Simulation summary

Within EAM (force field), gamma-CuTi-type AgTi is found to have a volume of 17.7 Å³/atom. In the lab, AgTi (P4/mmm) shows a volume of 17.17 Å³/atom (diffraction).
Ga3InP3Sb in No. 156 (at a pressure of 3 GPa) was studied in HSE06, where its volume equals 22.8 Å³/atom.
Within MACE-MPA-0 (machine-learned potential), Fe2YGeSi in No. 107 is found to have a volume of 15.4 Å³/atom.
Within GGA-PBEsol, Li3SbSe3S in Cm is found to have a volume of 23.8 Å³/atom.
Within MACE-MPA-0 (machine-learned potential), PdSrH6 in No. 166 ([0001] axis strained uniaxially by -0.75%) is found to have a volume of 10.4 Å³/atom.
Zn2Si2PAs3 in No. 5 (under biaxial strain of +2% in the (001) plane) was studied in LDA, where its volume equals 20.6 Å³/atom.
Within SCAN+rVV10, ordered MgBr0.5I1.5 in No. 6 is found to have a volume of 32.6 Å³/atom.
Within r²SCAN, Pt3Na2Te4 in No. 69 is found to have a volume of 27.1 Å³/atom.